PdPtZn2 (P4/mmm, #123) | DFT (PBEsol) | density 12.98 g/cm³ | states at Fermi level 0.22 per eV per atom
PbFCl-type calcium hydride chloride (P4/nmm, #129) | r2SCAN+rVV10 | volume 16.4 Å³ per atom [measured: volume 16.96 Å³/atom (diffraction)]
SiO2: α-quartz with 3 Ge and 1 O added, and 3 Si removed, in charge state −2, structure 19a4a7 | Our DFT code (PBEsol) | energy from the start -0.95 eV
alpha-Zn3P2 (P42/nmc) | DFT (r2SCAN) | density 4.69 g/cm³ | energy above competing phases -73 meV/atom | cohesive energy 2.51 eV/atom [measured: density 4.55 g/cm³ (288 to 298 K)]
SnNbS2 (P63/mmc, #194) | DFT (r2SCAN) | energy of formation -0.98 eV per atom
niobium-doped WSe2 with a dopant concentration of 10^17.4 cm⁻³, grown at 650 °C and anion share 0.3 | HSE06 defect energies in mass action | log10 of the holes per cm³ 16.98 | supersaturation -1.23 eV
hexagonal La2O3 (P-3m1) | DFT (r2SCAN) | computed band gap 4.22 eV [measured: band gap 6.0 eV (approximate)]
RbBiO2 (C2/c, #15) | DFT (r2SCAN) | density 6.33 g/cm³ | cohesive energy 3.62 eV/atom
SrTh4N5 (P4/nmm, #129) | r2SCAN+rVV10 | energy of formation -1.68 eV per atom
BaTh2IrPt2 (Cmcm, #63) | DFT (PBE) | volume 26.4 Å³ per atom
MgAs2O6 (C2/c, #15) | DFT (r2SCAN) | volume 12.8 Å³ per atom
GaAs with 5×10¹⁶ cm⁻³ Si at +0.3% strain | VASP (PBEsol) (remark: the next with an even envelope) | splitting to the next level 9.90 meV
V2ZnGaN (P3m1) | DFT (r2SCAN) | largest atomic moment 0.82 μB | magnetisation 0.00 T | size of the spin polarisation at Fermi level 0.0 % | lead of parallel spins over the best other order -21 meV per magnetic atom
Cs8S11 (Pm), interstitial H | the study of a defect (r2SCAN+rVV10, against HSE06's band edges) | defect's formation energy in mid-gap, under the growth that favours it 0.29 eV
SrCa2Ti2O7 (I4/mmm, #139) | DFT (r2SCAN) | energy of formation -3.39 eV per atom
lithium-doped CuI with a dopant concentration of 10^18.3 cm⁻³, grown at 225 °C and anion share 0.7 | HSE (33% exact exchange) defect energies in mass action | log10 of the holes per cm³ 19.62
Zr2MoTc (Fm-3m, #225) | r2SCAN+rVV10 | volume 17.9 Å³ per atom
0.11% Ni-doped Al with 200 nm grains and Σ5(310) GBs | Our DFT code (PBE) with saddles | activation energy of the metal in the covered boundary 0.912 eV | solute left in the grains 0.047 at% | segregation energy -0.703 eV | log10 of the lifetime in hours 0.44
Sc2Ir3Ge (P63/mmc) | DFT (r2SCAN) | density 12.52 g/cm³ | energy above competing phases 57 meV/atom | cohesive energy 6.46 eV/atom | states at Fermi level 0.52 per eV per atom
AlN grown at 700 °C and anion share 1 with Mg and In doping concentrations of 10^16.2 and 10^19 cm⁻³ | VASP (PBEsol with hybrid band edges) | acceptor level 1.22 eV
Y3PbB (110) (Pm-3m, #221) | DFT (r2SCAN) | work function 2.39 eV
Si: the Si(001) surface with 1 Al, 2 O and 1 H added, structure 74ff8f | Our DFT code (PBEsol) | energy from the start 0.86 eV
Na2SnCl6 (R-3), (01-15) surface, against: GaAs | band alignment (HSE06, as a correction to r2SCAN+rVV10) | barrier for electrons from GaAs by HSE06 -0.18 eV | barrier for holes from GaAs by HSE06 3.21 eV | limiting barrier from GaAs by HSE06 -0.18 eV
Sr3WN4 (Pbca, #61) | hybrid DFT (HSE06) | computed band gap 3.44 eV
YTiO2N (Cc, #9) | DFT (r2SCAN) | computed band gap 2.01 eV
KNaO (P4/nmm, #129) | HSE06+D3 | computed least direct gap 4.43 eV | density 2.86 g/cm³ | energy above competing phases -19 meV/atom
LuMg2 (I4/mmm), interstitial H | DFT (r2SCAN) | binding energy of one added H atom 0.49 eV | volume that one added H atom takes up -2.0 Å³ | change of the cell's net moment with one H atom added 0.00 μB
La3Si (I4/mmm) | DFT (PBE) | net moment 0.00 μB per atom
RbTlF2 (001) (P4/nmm, #129) | r2SCAN+rVV10 | ionization potential 5.75 eV
Ga2SnO4Cl2 (C2/m, #12) | r2SCAN+rVV10, averaged at 300 K | mean hole mass 1.20 mₑ
⅔ H + ⅓ Cl on the C face of 3C-SiC(111) | VASP (PBE) | grafting energy 0.308 eV per site | ionisation potential 5.48 eV | electron affinity 4.13 eV
HfPdGe (Pnma, #62) | DFT (r2SCAN) | energy of formation -0.86 eV per atom